When CeNiIn in P-62m is calculated with r2SCAN, the volume is 21.1 Å³ per atom.

We ran r2SCAN on Fe2MnAl in I4/mmm and found that its density is 6.36 g/cm³, its energy above competing phases is 86 meV/atom, its cohesive energy is 4.14 eV/atom and its states at Fermi level is 0.73 per eV per atom.

We ran r2SCAN on Ca2Al3Si in R-3m and found that its volume is 20.2 Å³ per atom.

We ran r2SCAN on Sb3AsTe3 in R-3m and found that its density is 6.16 g/cm³, its energy above competing phases is 28 meV/atom, its cohesive energy is 2.53 eV/atom and its states at Fermi level is 0.05 per eV per atom.

We ran HSE06+MBD-FI (on r²SCAN+rVV10's structures) on Fe2Ga2S5 in P-3m1 (scheme: MBD-FI, parts: layers) and found that its exfoliation energy in HSE06+MBD-FI is 10.9 meV/Å².

When NaCuHfSe3 in Pnma is calculated with r2SCAN, the energy of the cheapest swap of two unlike atoms is 2.00 eV.

When La5Ge3 in P63/mcm is calculated with PBEsol, the volume is 29.1 Å³ per atom.

When RbTlO in C2/m is calculated with optB86b-vdW, the density is 6.69 g/cm³ and the energy above competing phases is -87 meV/atom.

We ran r²SCAN+rVV10 on ScIr2Sn2 in Pmmn and found that its bulk modulus is 158 GPa.

In experiments on CsAuTe (Pmma), the volume is 39.55 Å³/atom (diffraction). We ran r2SCAN on CsAuTe in Pmma and found that its volume is 41.0 Å³ per atom.

We ran r2SCAN on a ScRh4In3(100) slab in I4/mmm and found that its work function is 4.54 eV.

We ran r2SCAN on DyUN2 in R-3m and found that its bulk modulus is 181 GPa.

When CrTeBr in Pmmn is calculated with r²SCAN+rVV10, the density is 5.44 g/cm³, the energy above competing phases is 27 meV/atom, the cohesive energy is 3.29 eV/atom and the states at Fermi level is 0.17 per eV per atom.

We ran HSE06 on ordered Sr0.8Ca0.2O in C2/m and found that its calculated band gap is 4.86 eV.

When an AgAu5Ge(001) slab in P4/mmm is calculated with r2SCAN, the surface energy is 0.63 J/m².

When Ag2CdSiSe3S in Cm is calculated with DD-RSH-CAM, the calculated band gap by DD-RSH-CAM is 2.00 eV.

We ran r²SCAN+rVV10 on In24RuSi11S36 in P1 and found that its volume is 24.5 Å³ per atom.

We ran r²SCAN+rVV10 on NiVF6 in R-3 and found that its volume is 11.3 Å³ per atom.

We ran r2SCAN on the (01-15) surface of Ti8C2N3 in R-3m and found that its surface energy is 2.60 J/m².

We ran r2SCAN on ZnAlAsSe in Pmn21 and found that its shear modulus is 37 GPa and its Young's modulus is 94 GPa.

When ZrZnGe2 in P4/nmm is calculated with r2SCAN, the shear modulus is 73 GPa and the Young's modulus is 180 GPa.

We ran r2SCAN on a HfCuGe(11-21) slab in P-62m and found that its surface energy is 1.43 J/m².

When LiSnSbSe3 in P3m1 is calculated with r²SCAN+rVV10, the shear modulus is 23 GPa and the Young's modulus is 59 GPa.

We ran LDA on Pt5Ge in C2/m and found that its volume is 14.8 Å³ per atom.